Computed values

Task: estimate the AM05 result for Sr2La2CoRh in Amm2 (1 + 1 superlattice).
Answer: mean density of states in a window of roughly ±0.4 eV centred on EF 0.988 states/eV per atom

Q: What does AM05 give for ε-Ag3Sn (remark: doubtful: it includes the strain energy of another functional's geometry)?
A: The formation energy is -0.05 eV/atom.
In the lab, Ag3Sn (Pmmn) shows a formation enthalpy of -18.8 kJ/mol (extrapolated from measurements at 327 to 427 K, at 298 K, by electromotive force measurements).

Q: What does SCAN+rVV10 give for ZrNbC in P-3m1 (superlattice, 2/2 stacking)?
A: The volume is 15.4 Å³/atom.

Q: What does PBEsol give for ordered Mo0.5W0.5N2 in P-6m2 (superlattice, 1/1 stacking) (remark: doubtful)?
A: The mean electronic dielectric constant ε∞ is 14.38 and the long-wavelength refractive index n∞ averaged over polarisation directions is 3.792.

Task: estimate the PBEsol result for MnCrB4 in P6/mmm (superlattice, 2/2 stacking).
Answer: net magnetization 0.40 μ_B/atom

Task: estimate the WC result for TaPdPtNi in P4/nmm (superlattice, 1/1 stacking).
Answer: calculated VBM–CBM gap 0.00 eV

Task: estimate the PBEsol result for ZrTa2N in P4/nmm.
Answer: calculated VBM–CBM gap 0.00 eV

Q: What does r2SCAN+rVV10 give for YNi2SiGe in P4/nmm (superlattice, 1/1 stacking)?
A: The formation energy is -0.82 eV/atom.